Computed values

LaSn2BiO6 [R-3], +1.5% uniaxial strain along [11-20] by PBEsol → average volume per atom 16 A^3/atom
kyanite (Al2SiO5) by PET-MAD-S 1.6 (machine-learned potential) → average volume per atom 9 A^3/atom [experimental value: volume = 9.17 Å³/atom (298 K, diffraction)]
Pt3SnSe8 [C2/m], +3.38% shear strain between [010] and [100] by rev-vdW-DF2 (remark: doubtful: it relaxed to a cell whose proportions differ from the given one's by over 8%) → DOS within ~0.4 eV of EF 0.237 states/eV per atom, elastic strain energy 1.882 meV atom⁻¹, σ_shear 0.803 GPa
WTa3B3 [R3m], at 3 GPa by PBEsol → average volume per atom 13 A^3/atom
C10H4Br2N4S4 [P2_1/c] by rVV10 (remark: without LO-TO splitting) → maximum zone-center phonon frequency (no LO-TO splitting) 3140 cm-1
Al8N4AsP3 [Cm], +0.75% uniaxial strain along [010] by TPSSh → computed min. direct gap 0.659 eV
ZnMg3CsPAs2 [Pmm2], -1.5% biaxial strain in the (010) plane, other dimensions held by r2SCAN+rVV10 → electron effective mass m* 0.33 m_0
Mn2ScB6 [Immm], spins ferromagnetic by PBEsol → average volume per atom 8 A^3/atom
AuNiSb4 [P4/mmm] by TM → ΔHf 0.0 eV per atom
Sn6S5 [C2/m], +1.6% uniaxial strain along [001] by MVS → DOS within ~0.4 eV of EF 0.267 states/eV per atom
EuNiSn3 [I4mm], +1.6% biaxial strain in the (001) plane by r2SCAN → average volume per atom 24 A^3/atom
Ac2HfN2O2 [I4/mmm] by SevenNet-0 (machine-learned potential) (remark: without LO-TO splitting) → maximum zone-center phonon frequency (no LO-TO splitting) 541 cm-1
TiBrI2 [Ama2], +1% uniaxial strain along [010] by HSE06+D3(BJ) → net spin moment 0.2 μB/atom
Al4Co3Rh [P4/mmm], +0.75% uniaxial strain along [001] by r2SCAN → length of lattice vector a 2.862 Å, lattice constant c 11.52 Å, calculated density 6.822 g/cm³, nearest-neighbor distance averaged over all atoms 2.471 Å, d_min(Rh–first shell) 2.552 Å, maximum distance from Rh to its first-shell neighbors 2.948 Å
Cd4Hg2S3Se3 [P3m1] by HSE06 → calculated density 5.974 g/cm³, nearest-neighbor distance averaged over all atoms 2.588 Å, length of lattice vector a 4.265 Å, lattice constant c 20.89 Å, average Cd-site bond length (4 nearest neighbors) 2.613 Å
Zn2HgBeSe4 [R3m] by r2SCAN → ΔHf -0.7 eV per atom
Pt3Se2 [R32] by HSE06 → DOS within ~0.2 eV of EF 0.339 states/eV per atom, Voigt–Reuss–Hill shear modulus 31.90 GPa, Young's modulus E in the Hill approximation 88.41 GPa, C11 185.3 GPa, C12 117.7 GPa, C13 81.78 GPa
Nb2BaCu2O7 [I4/mmm] by PBEsol → computed bandgap energy 0.0 eV
delafossite AlAgO2 [R-3m], +1.5% uniaxial strain along [11-20] by PBEsol → electron effective mass m* 0.50 m_0
As2Te3 [C2/m] by vdW-DF2 (remark: doubtful: a label or description may not fit the structure that was computed) → Voigt–Reuss–Hill shear modulus 11.82 GPa, Young's modulus E in the Hill approximation 30.52 GPa
TiTa3C2Ge2 [P3m1] by PBEsol → K0 207 GPa
Zn3Nb4 [P6/mmm], on the lattice of Nb4Al3 by PBEsol → K0 140 GPa
C11H24Cl6Al2Te2 [P-1] by rVV10 (remark: doubtful) → electron effective mass m* 4.45 m_0
HgAg2GeS2Se2 [Fmm2] by HSE06 → ΔHf -0.3 eV per atom